Simulation summary

Q: What does DD-r²SCANH give for GaNaFr2Cl5F [I4mm, no. 107] (+3.6% shear deformation between [110] and [001])?
A: The calculated E_g^dir is 6.385 eV.

Q: What does HSE06 give for MoAl2Ba3O9 [P-3m1, no. 164] (P = 2 GPa)?
A: The calculated E_g^dir is 3.268 eV.

Q: What does PBE0 give for LiSb3O4Cl2 [Amm2, no. 38] (+1% biaxial strain parallel to (100))?
A: The calculated E_g^dir is 4.173 eV, the energy relative to the unstrained structure is 1.321 meV atom⁻¹ and the average of the two in-plane principal stresses (tension taken as positive) is 1.246 GPa.

Q: What does TM give for Sr4GeS5 [I4, no. 79] (remark: doubtful: the cell isn't fully relaxed)?
A: The calculated E_g^dir is 2.592 eV.

Q: What does HSE06 give for AlGaMgSeSTe2 [P1, no. 1] (+1% biaxial strain parallel to (010))?
A: The calculated E_g^dir is 2.764 eV.

Q: What does HSE06 give for rock-salt SrO [Fm-3m, no. 225] (uniaxially strained by +0.5% along [110])?
A: The calculated E_g^dir is 4.875 eV.
Experimentally, unstrained SrO (NaCl structure, Fm-3m) has a smallest direct gap of 5.79 eV (2 K, at X).

Task: estimate the r²SCANh+SOC result for SbSO3F [P21/m, no. 11].
Answer: calculated E_g^dir 5.081 eV

Task: estimate the B1WC result for AuSr2As [R-3m, no. 166].
Answer: calculated E_g^dir 1.026 eV

Task: estimate the RS-DDH result for Cd2Cs2SSe2 [C2/m, no. 12] (fixed Rb2Cd2SSe2 cell).
Answer: calculated E_g^dir 2.974 eV

Task: estimate the HSE06 result for TiBaP2S8 [P-3, no. 147].
Answer: calculated E_g^dir 1.703 eV

Task: estimate the GW (G0W0 from r²SCAN) result for Ga5InSb6 [R3, no. 146].
Answer: calculated E_g^dir 0.550 eV

Q: What does B1WC give for CaPbHf2O6 [Imm2] (+3% biaxial strain in the (100) plane)?
A: The calculated E_g^dir is 4.427 eV.

Q: What does HSE06 give for InK2CsCl6 [R3, no. 146] (-2% biaxial strain parallel to (0001))?
A: The calculated E_g^dir is 5.388 eV.

Task: estimate the mBJ result for MgZnS2 [I-42d] (+2% uniaxial strain along [110]).
Answer: calculated E_g^dir 4.229 eV

Task: estimate the HSE06 result for InGaAl2P4 [P-42m].
Answer: calculated E_g^dir 2.328 eV

Task: estimate the HSE06 result for LuCsS2 [R-3m, no. 166].
Answer: calculated E_g^dir 3.785 eV

Task: estimate the PBEsol result for ordered Ga0.5Al0.5N [P3m1, no. 156] (P = 12 GPa).
Answer: calculated E_g^dir 3.239 eV

Task: estimate the r2SCAN result for ZnCaSe2 [R-3m, no. 166].
Answer: calculated E_g^dir 2.333 eV

Task: estimate the optB88-vdW result for ScSI [R-3m, no. 166].
Answer: calculated E_g^dir 1.663 eV

Q: What does r2SCAN give for SrCO3 [Ama2, no. 40]?
A: The calculated E_g^dir is 5.529 eV.

Task: estimate the B1WC result for BaAl2O4 [P6322].
Answer: calculated E_g^dir 5.700 eV
Experiment gives BaAl2O4 (P63) a band gap of 5.8 eV (approximate).

Q: What does PBEsol give for Mg2Zn3SSe4 [R3m] (+1.6% biaxial strain in the (10-10) plane, other dimensions held)?
A: The calculated E_g^dir is 1.362 eV.

Q: What does AM05 give for GaBNP [P3m1, no. 156] (P = 4 GPa)?
A: The calculated E_g^dir is 0.535 eV.

Task: estimate the HSE06 result for Al2GaSb3 [I-4m2, no. 119] (P = 1 GPa).
Answer: calculated E_g^dir 1.443 eV

Task: estimate the GW (G0W0 from r²SCAN) result for AgScTe2 [R3m, no. 160].
Answer: calculated E_g^dir 2.118 eV

Q: What does r²SCANh give for HfSSe [P-3m1, no. 164]?
A: The calculated E_g^dir is 2.438 eV.

Q: What does HSE06 give for PbZn4Te5 [Imm2] (on the lattice of HgZn4Te5)?
A: The calculated E_g^dir is 2.114 eV.

Q: What does r²SCANh give for RhAg2RbF6 [R-3, no. 148] (+0.8% biaxial strain parallel to (11-20))?
A: The calculated E_g^dir is 3.420 eV.

Task: estimate the mBEEF result for TiSi3C4 [Amm2].
Answer: calculated E_g^dir 2.091 eV

Q: What does HISS give for GaInSSe [P63mc, no. 186]?
A: The calculated E_g^dir is 2.012 eV.

Q: What does PBE0 give for CF5NS2 [P-1, no. 2] (P = 2 GPa)?
A: The calculated E_g^dir is 5.197 eV.

Task: estimate the HSE06 result for anatase TiO2 [I41/amd, no. 141] (uniaxially strained by +1% along [110]).
Answer: calculated E_g^dir 3.946 eV
Experimentally, unstrained TiO2 (anatase, I41/amd) has a smallest direct gap of 3.98 eV (experiment quoted from earlier work).